We ran r2SCAN+U on Li2MoF4 (C2/m) and found that its magnetization M is 0.00 μ_B/atom.
We ran PET-MAD, harmonic, on a structure that the potential relaxed and DFT didn't on KO₂H₄Cl₃ (P2/m) and found that its lowest zone-center optical phonon frequency (MLIP, imaginary shown as negative) is -76 cm-1, its ω_max(Γ) (MLIP, no LO-TO splitting) is 3772 cm-1, its lowest cell-doubling zone-boundary phonon frequency (MLIP, imaginary modes shown as negative) is -40 cm-1, its largest imaginary phonon frequency from a machine-learning potential (given as negative, 0 if none) is -76 cm-1 and its upper limit of the phonon spectrum predicted by an ML potential is 3785 cm-1.
We ran DFT-r2SCAN on NaAgF₄ (C2/m) and found that its calculated band gap is 1.94 eV.
When CsHgCl3 (P4/mbm) is calculated with r2SCAN+rVV10, averaged at 300 K, the mean hole effective mass mh* is 0.66 m0.
When Ag2HgI4 (P21) is calculated with r2SCAN, at 0 K, by one route, the spontaneous polarization is 15.4 μC cm⁻².
We ran r2SCAN+rVV10 on Ta2S (P4/nmm) and found that its magnetization M is 0.00 μ_B/atom.
We ran DFT-r2SCAN on Ca₁₁Si₄O₁₈S (I4/mmm) and found that its density ρ is 3.02 g cm⁻³, its energy relative to competing phases is 21 meV/atom and its crystal binding energy relative to isolated atoms is 6.06 eV/atom. In experiments on Ca11Si4O18S (jasmundite, I-4m2), the density is 3.03 g/cm³.
When NaCaSb (Pnma) is calculated with r2SCAN+rVV10, averaged at 300 K, the mean hole effective mass mh* is 0.61 m0.
We ran isotropic Eliashberg theory in PBEsol on CrB-type niobium monoboride and found that its superconducting critical temperature Tc from the isotropic Eliashberg equations is 0.0 K. Experiment gives it a superconducting temperature of 8.25 K (B_f, low-temperature modification).
We ran r2SCAN+D4 on La2GeBr2 (R-3m) (temperature: 300) and found that its largest principal value of the lattice thermal conductivity tensor at 300 K from r²SCAN with van der Waals interactions is 5.8 W/(m·K), its lattice thermal conductivity along the least conductive direction at 300 K (BTE, r2SCAN) is 0.64 W/(m·K), its lattice thermal conductivity anisotropy κ_max/κ_min at 300 K (dispersion-corrected r2SCAN) is 9.1, its direction-averaged phonon thermal conductivity of the isotopically pure crystal at 300 K from the Boltzmann transport equation with r2SCAN is 4.16 W/(m·K), its average frequency-normalised phonon broadening at 300 K from r2SCAN including dispersion interactions is 1.1 % and its coherence fraction κC/(κP + κC) at 300 K from r2SCAN BTE calculations is 2 %.
When Sc₄CS₂ (Cmmm) is calculated with anisotropic Eliashberg theory in r2SCAN, the Tc within anisotropic Migdal-Eliashberg theory at the r2SCAN level is 0.0 K.
When zirconium monosulfide (P6₃/mmc) is calculated with DFT-r2SCAN, the density ρ is 5.78 g cm⁻³, the crystal binding energy relative to isolated atoms is 6.08 eV/atom and the electronic DOS g(EF) is 0.419 per eV per atom.
When Cd₂ZnGe₃O₉ (P3̄) is calculated with DD-r2SCANH with spin-orbit coupling, the calculated band gap is 4.70 eV.
When Zr₂Mo₃Al (P6₃/mmc) is calculated with DFT-r2SCAN, the volume is 17.9 Å³ per atom.
When lithium tetrachloroaluminate (I4̄) is calculated with GW (G₀W₀@r2SCAN), the calculated band gap is 9.13 eV.
We ran r2SCAN+D4 on BiCdO₂I (Cmcm) and found that its density ρ is 7.66 g cm⁻³.
We ran r2SCAN+rVV10 on ordered LiBr₀.₇₅Cl₀.₂₅ (Pm3̄m) (gap: HSE06, wavelength: 193, thickness: 500) and found that its calculated Kane energy EP of the lowest direct interband transition is 12.45 eV.
We ran r2SCAN+rVV10 on InPb₂Sn₂ (I4/mmm) and found that its volume is 28.2 Å³ per atom.
We ran r2SCAN+rVV10, for the best-conducting or the mean polarisation on Tl₂Te₂Br (Amm2) and found that its lowest plasmon energy ħω_p (highest-conductivity or averaged polarization) is 2.49 eV.
We ran HSE06+D3 on ZnH(BF₄) (C2/c) and found that its magnetization M is 0.00 μ_B/atom.
We ran DFT-r2SCAN on Gd2SnO2Br4 (P-3m1) and found that its magnetization M is 0.00 μ_B/atom.
We ran DFT-r2SCAN on stannous fluoride (Fdd2) and found that its density ρ is 4.65 g cm⁻³, its energy relative to competing phases is 50 meV/atom and its crystal binding energy relative to isolated atoms is 4.03 eV/atom. Experimentally, SnF2 (C2/c) has a cohesive energy of 3.81 eV per atom (heats of formation). Experimentally, SnF2 (monoclinic, C2/c) has a density of 4.875 g/cm³ (single crystal, 293 K, X-ray).
We ran r2SCAN+rVV10 on double perovskite Cs2NaScCl6 (Fm-3m) and found that its maximum zone-center phonon frequency without the nonanalytic correction is 304 cm-1, its position of the strongest Raman peak between 120 and 400 cm⁻¹ is 147 cm-1, its Raman efficiency of the most intense line between 120 and 400 cm⁻¹ is 115.0 10⁻⁹ per cm and steradian, its total Raman scattering efficiency in the 120–400 cm⁻¹ range (excluding LO modes) is 171.5 10⁻⁹ per cm and steradian and its area of the strongest Raman peak at 120–400 cm⁻¹ normalized to the total area above 50 cm⁻¹ (LO phonons omitted) is 61 %. In experiments on it, the highest zone-centre phonon is 294 cm⁻¹ (Raman spectroscopy).
When PtO (P42/mmc) is calculated with DFT-HSE06, the calculated band gap is 1.09 eV. In the lab, PtO (phase not stated) shows a band gap of 1.3 eV (anodic passive film on the metal).